Benchmark for CsCe2Br7 (Pnma)

### Volume
| source | value | notes |
|---|---|---|
| experiment | 35.85 Å³/atom | 200 K, diffraction |
| r2SCAN+U | 37.46 Å³/atom | calculated |